Simulation summary

DFT (LDA) run on MgCd2Mn3Te6 (space group P4/mmm), under 1 GPa finished: net magnetization = 1.1 μB/atom
DFT (LDA) run on MgFe6Ga6 (space group P6/mmm) (remark: doubtful) finished: net magnetization = 0.8 μB/atom
DFT-PBEsol run on Zr2VWSe8, sheet, same cell size and shape as Zr2VWS8 (remark: doubtful) finished: net magnetization = 0.1 μB/atom
DFT-r2SCAN run on Rb2Fe3GeF12 (space group C2/m) finished: net magnetization = 0.2 μB/atom
PBE+U run on LiNiGe3O8 (space group Pc) finished: net magnetization = 0.0 μB/atom
DFT-r2SCAN run on NiAg (space group P-6m2) (remark: doubtful) finished: net magnetization = 0.2 μB/atom
PBEsol+U run on VO (space group R-3m), +0.5% [0001] uniaxial strain finished: net magnetization = 0.0 μB/atom
DFT-PBEsol run on Eu2STe (space group P4/mmm) finished: net magnetization = 3.5 μB/atom
DFT-r2SCAN run on Mn7CoCr4O16 (space group C222) finished: net magnetization = 0.1 μB/atom
DFT-PBE run on HfV4Bi9 (space group P4/n) finished: net magnetization = 0.0 μB/atom
WC run on MnZn3 (space group Pm-3m) (remark: not the ground state) finished: net magnetization = 0.6 μB/atom
DFT-PBEsol run on CoCu (space group P-6m2), ε_biax = +0.75% in the (10-10) plane finished: net magnetization = 0.8 μB/atom
DFT-PBE run on Ti5CoSb9 (space group P4/n) finished: net magnetization = 0.0 μB/atom
DFT (LDA) run on TiCu (space group P4/mmm) finished: net magnetization = 0.2 μB/atom
DFT-PBE run on CrTa (space group Cmmm), same cell size and shape as GaTa finished: net magnetization = 0.0 μB/atom
PBE+D3(BJ) run on VPtTe4 (space group P2/m), ε_biax = -2% in the (001) plane finished: net magnetization = 0.3 μB/atom
rSCAN run on HfCrSb2 (space group P-3m1), ε_biax = -1% in the (0001) plane finished: net magnetization = 0.0 μB/atom
DFT-r2SCAN run on AgPbCrF6 (space group P-31c) finished: net magnetization = 0.3 μB/atom
DFT (LDA) run on Sc2SbFeO6 (space group Cm) finished: net magnetization = 0.5 μB/atom
DFT-PBEsol run on Fe2CoPt (space group Pmmm), on the lattice of Fe2CoNi finished: net magnetization = 1.3 μB/atom
DFT-HSE06 run on Cr2SbTe (space group P-6m2), +2.4% biaxial strain in the (0001) plane finished: net magnetization = 1.8 μB/atom
DFT-PBEsol run on Fe3Pt2Co3 (space group P-4m2), ε_biax = -0.5% in the (001) plane finished: net magnetization = 1.7 μB/atom
DFT-r2SCAN run on MgZnCr3O8 (space group P6_3mc) finished: net magnetization = 0.5 μB/atom
DFT (LDA) run on Co6TiSiGe5 (space group P6mm), under 10 GPa finished: net magnetization = 0.0 μB/atom
DFT-PBEsol run on CrH2 (space group Fm-3m) (remark: not the ground state) finished: net magnetization = 0.2 μB/atom
DFT-PBE run on Ta4MoWCo2 (space group P4/mmm), ε_biax = +0.75% in the (110) plane finished: net magnetization = 0.3 μB/atom
DFT-r2SCAN run on cubic perovskite BaIrO3 (remark: doubtful) finished: net magnetization = 0.2 μB/atom [lab value: BaIrO3 (9R, C2/m): saturation moment per atom 0.006 μB (single crystal, weak ferromagnetism, approximate, below Tc)]
DFT-PBEsol run on Ni3Fe (space group Pmmn) finished: net magnetization = 1.1 μB/atom [lab value: Ni3Fe (Pm-3m): saturation moment per atom 1.183 μB (magnetic induction)]
DFT (LDA) run on Fe2Ni4GeSi (space group P4/mmm), ε_biax = -1% in the (001) plane finished: net magnetization = 0.6 μB/atom
DFT-PBEsol run on Mn6RuPdN2 (space group P4/mmm), ε_biax = +1.5% in the (001) plane (remark: doubtful) finished: net magnetization = 1.2 μB/atom
DFT-PBE run on NaMnAs (space group P4/nmm), shear strain of +6.75% between the [110] and [001] directions finished: net magnetization = 0.0 μB/atom
PBE+U run on CsMnNiF5 (space group C2/c) finished: net magnetization = 0.0 μB/atom